Calculated properties

Calculations on ThOs4B4 [P42/n] with r2SCAN+rVV10 yield a bulk modulus of 293 GPa.
With r2SCAN, we obtain for Heusler Pd$_{2}$MnIn a bulk modulus of 138 GPa.
Calculations on otavite (CdCO$_{3}$) [R$\bar{3}$c, rhombohedral] with r2SCAN yield a bulk modulus of 106 GPa. As measured, it has a bulk modulus of 98 GPa (powder, 295 K, X-ray P-V data to 7.3 GPa).
Calculations on monoclinic Au1 O8 Tm1 W2 [P2/c, monoclinic] with r2SCAN yield a bulk modulus of 77 GPa.
With r2SCAN, we obtain for orthorhombic Al1 Ni5 Sc12 [Immm, orthorhombic] a bulk modulus of 80 GPa.
Calculations on monoclinic P4 S4 [P2$_{1}$/c, monoclinic] with r2SCAN+rVV10 yield a bulk modulus of 12 GPa.
Calculations on tetragonal Cd1 Hg1 Te2 [P$\bar{4}$m2, tetragonal] with r2SCAN yield a bulk modulus of 40 GPa.
Calculations on La2PbTe [P4/mmm] with r2SCAN+rVV10 yield a bulk modulus of 54 GPa.
Calculations on hexagonal Ga1 In1 Se3 [P6$_{1}$, hexagonal] with r2SCAN yield a bulk modulus of 29 GPa.
Calculations on TbCu4Ag [F-43m] with r2SCAN yield a bulk modulus of 120 GPa.
Calculations on Fe6Ga2Al [P-3m1] with r2SCAN yield a bulk modulus of 145 GPa.
Calculations on Cs2MgFe(CN)6 [Fm-3m] with r2SCAN+rVV10 yield a bulk modulus of 58 GPa.
With r2SCAN, we obtain for rhombohedral Ga1 Lu1 O4 Zn1 [R3m, rhombohedral] a bulk modulus of 175 GPa.
With r2SCAN+rVV10, we obtain for rhombohedral Cu1 K5 Sb2 [R$\bar{3}$m, rhombohedral] a bulk modulus of 18 GPa.
With r2SCAN+rVV10, we obtain for orthorhombic Rh7 Ru5 [Cmmm, orthorhombic] a bulk modulus of 316 GPa.
With r2SCAN, we obtain for BaWO$_{4}$-II a bulk modulus of 66 GPa. Experimentally, BaWO4 (scheelite, I41/a) has a bulk modulus of 57 GPa (powder x-ray diffraction under pressure).
Calculations on tetragonal Rh2 Si2 Zr1 [I4/mmm, tetragonal] with r2SCAN yield a bulk modulus of 203 GPa.
Calculations on Heusler ScNi$_{2}$Al with r2SCAN yield a bulk modulus of 145 GPa.
With r2SCAN+rVV10, we obtain for hexagonal Al3 Cu1 Ge2 Sc3 [P$\bar{6}$2m, hexagonal] a bulk modulus of 104 GPa.
Calculations on orthorhombic Al1 Ni4 Y1 [Cmmm, orthorhombic] with r2SCAN yield a bulk modulus of 152 GPa.
Calculations on orthorhombic Nb5 Os1 [Cmmm, orthorhombic] with r2SCAN yield a bulk modulus of 213 GPa.
Calculations on monoclinic In2 Na2 O6 Pb1 [C2/m, monoclinic] with r2SCAN yield a bulk modulus of 78 GPa.
With r2SCAN+U+rVV10, we obtain for cubic Ca6 Mo1 O8 [Fm$\bar{3}$m, cubic] a bulk modulus of 114 GPa.
With PBEsol, we obtain for B2 ScIr a bulk modulus of 185 GPa.
With r2SCAN, we obtain for tetragonal Ba1 Li2 S4 Si1 [I$\bar{4}$2m, tetragonal] a bulk modulus of 44 GPa.
Calculations on inverse trirutile Mn$_{2}$TeO$_{6}$ [P4$_{2}$/mnm, tetragonal] with r2SCAN+rVV10 yield a bulk modulus of 184 GPa.
Calculations on rhombohedral Mg17 Mo1 O27 Zn9 [R3m, rhombohedral] with r2SCAN yield a bulk modulus of 163 GPa.
With r2SCAN, we obtain for rhombohedral Fe6 Ge1 V1 [R$\bar{3}$m, rhombohedral] a bulk modulus of 162 GPa.
With r2SCAN, we obtain for orthorhombic B4 Be2 Mo5 [Cmmm, orthorhombic] a bulk modulus of 289 GPa.
With r2SCAN, we obtain for orthorhombic As1 Hf1 Te1 [Immm, orthorhombic] a bulk modulus of 85 GPa.
With r2SCAN+rVV10, we obtain for rhombohedral Cd12 Se15 Te1 Zn4 [R3m, rhombohedral] a bulk modulus of 56 GPa.
Calculations on monoclinic Ni2 Ta1 Te3 [P2$_{1}$/m, monoclinic] with r2SCAN+rVV10 yield a bulk modulus of 38 GPa.